DFT results

[r²SCAN] CsKScBiSe4 in P2/m: lowest Γ-point phonon frequency excluding acoustic modes (imaginary reported as negative) = 44.40 cm^-1, mean electronic dielectric constant ε∞ = 6.897, directionally averaged long-wavelength refractive index = 2.626
[HISS] InAl3As4 in Cm: calculated band gap = 2.23 eV
[HSE06+D3(BJ)] HfSeS in P3m1, 3:3 superlattice: calculated band gap = 1.03 eV
[HSE] SrIn2PbCl6 in R3 (remark: without LO-TO splitting): highest phonon wavenumber at q = 0 (without LO–TO splitting) = 230 cm^-1
[BEEF-vdW] Hg3S2Se in P63mc: volume = 29.2 A^3/atom
[r²SCAN] ScMn5 in F-43m (remark: not the ground state; doubtful): density ρ = 5.260 g/cm³, mean distance to the closest neighbouring atom = 2.742 Å, lattice parameter along the a axis = 7.390 Å, mean distance between the Mn site and its first-shell neighbors = 2.808 Å
[WC] Ba2CdTeO6 in R-3, +1.2% biaxial strain in the (0001) plane: calculated band gap = 1.10 eV [experiment: unstrained Ba2CdTeO6 (I4/m): band gap 3.3 eV (powder, diffuse reflectance)]
[HSE] HInO2 in R3m: volume = 11.1 A^3/atom [experiment: HInO2 (Pmn21): volume 9.80 Å³/atom (diffraction)]
[GGA-PBEsol] KBiW2O8 in I-4: volume = 14.1 A^3/atom
[r2SCAN+D3(BJ)] Li2BiSbS4 in P2/m: ΔHf = -0.88 eV per atom
[GGA-PBEsol] Zr2AgAl in Pmm2: density ρ = 6.922 g/cm³, mean distance to the closest neighbouring atom = 2.912 Å, lattice parameter along the a axis = 3.021 Å, unit-cell parameter b = 4.916 Å, c = 5.125 Å, avg. NN distance at the Al site (12 neighbors) = 2.989 Å
[GGA-PBEsol] TiMoN2 in Pnnm: Debye temperature from elastic constants = 834.5 K
[HSE] Pt6SnSb in Fm-3m: average DOS within approximately ±0.2 eV of the Fermi level = 0.296 states/eV per atom
[PET-OMat-S (machine-learned potential)] K2TeBr4I2 in I4/m (remark: without LO-TO splitting): highest phonon wavenumber at q = 0 (without LO–TO splitting) = 173 cm^-1
[HISS] Eu2Ag2Al in Immm: volume = 27.0 A^3/atom
[r²SCAN] Ti5Zn in P4/mmm: density ρ = 5.043 g/cm³, mean distance to the closest neighbouring atom = 2.828 Å, lattice parameter along the a axis = 2.906 Å, c = 11.88 Å, avg. NN distance at the Zn site (12 neighbors) = 2.820 Å
[GGA-PBEsol] Ba3Ga4O9 in R-3m: lowest Γ-point phonon frequency excluding acoustic modes (imaginary reported as negative) = -38.71 cm^-1, mean electronic dielectric constant ε∞ = 4.846, directionally averaged long-wavelength refractive index = 2.201, double refraction (ne − no) = 0.057
[MACE-MPA-0 (machine-learned potential)] CeZrPd2Sb2 in P-3m1 (remark: not the ground state): ΔHf = -0.87 eV per atom
[PET-OMat-S (machine-learned potential)] titanium monoselenide in P-6m2: volume = 17.3 A^3/atom [experiment: TiSe (P63/mmc): volume 17.06 Å³/atom (diffraction)]
[DFT-LDA] Zr2CO in R-3m, at 2 GPa: volume = 12.0 A^3/atom
[MACE-MPA-0 (machine-learned potential)] L12 FePt3 (remark: not the ground state): volume = 15.0 A^3/atom [experiment: volume 14.42 Å³/atom (diffraction)]
[DFT-LDA] GaAl2BSb4 in Pm: volume = 25.2 A^3/atom
[r²SCAN] AgInTe2O8 in C2/m: lowest Γ-point phonon frequency excluding acoustic modes (imaginary reported as negative) = 51.46 cm^-1
[r²SCAN] Au2ZrCl6 in P-3m1: mean electronic dielectric constant ε∞ = 3.784, directionally averaged long-wavelength refractive index = 1.945